First-principles data

DFT (PBEsol) run on orthorhombic Ga2AlTe4 (Fmm2) finished: V/N = 30.7 Å^3/atom
MACE-MPA-0 (machine-learned potential) run on cubic Sc3S4 (I-43d) finished: frequency of the lowest Γ-point optical mode (negative values denote imaginary frequencies) = 49.03 1/cm
r2SCAN meta-GGA run on tetragonal La2Ni2SnSiAs2 (P4mm) finished: DOS within ~0.2 eV of E_F = 0.568 states/eV per atom, isotropic shear modulus μ (Hill approximation) = 30.51 GPa, Hill-averaged Young's modulus = 80.72 GPa, c11 = 138.8 GPa, c12 = 56.70 GPa, c13 = 47.26 GPa
HSE06 hybrid DFT run on rhombohedral In2S3 (indium sulfide) (R-3c), -0.5% strain applied along the [11-20] axis finished: V/N = 22.1 Å^3/atom; vs measured: unstrained In2S3 (R-3c): volume 21.83 Å³/atom (diffraction)
DFT (PBEsol) run on tetragonal BeCd3Te4 (I-42m), under +1.12% shear between [100] and [001] finished: elastic strain energy = 0.297 meV/atom, shear stress = 0.279 GPa
BEEF-vdW run on orthorhombic TiMoIr2Co4 (Cmmm) finished: calculated band gap E_g = 0.00 eV
r2SCAN meta-GGA run on cubic ZrOs2Sn (Fm-3m) finished: V/N = 17.0 Å^3/atom
rev-vdW-DF2 run on triclinic Al4SeS3 (P1), lattice fixed to that of Ga4SeS3 finished: calculated direct band gap = 1.172 eV
r2SCAN meta-GGA run on rhombohedral Cd2Zn5Te7 (R3m) finished: hole conductivity effective mass (directional harmonic mean) = 0.261 m₀
r2SCAN meta-GGA run on CoPdAu2In (P3m1), -1% uniaxial strain along [0001] finished: V/N = 18.2 Å^3/atom
MGGAC run on monoclinic Al2Se3S2 (Cm) finished: effective mass of electrons = 0.72 m₀
DFT-LDA run on SrMg2Ti2O7 (P1), Cm order with 67% unlike pairs (remark: doubtful: it includes the strain energy of another functional's geometry) finished: configurational energy (Imm2 ordering taken as zero) = 133.1 meV/atom
r2SCAN meta-GGA run on orthorhombic SnGeO4 (Cmmm) finished: bulk modulus B = 230 GPa
r²SCAN-L run on tetragonal LuGaSn2 (P4/nmm) finished: DOS within ~0.2 eV of E_F = 0.396 states/eV per atom
MACE-MPA-0 (machine-learned potential) run on trigonal BaTaRhO6 (P312) (remark: without LO-TO splitting) finished: maximum zone-center phonon frequency (no LO-TO splitting) = 674 1/cm
r2SCAN meta-GGA run on paraelectric barium aluminate, ε_biax = +2.4% in the (0001) plane, all other strains zero (remark: doubtful) finished: hole conductivity effective mass (directional harmonic mean) = 2.804 m₀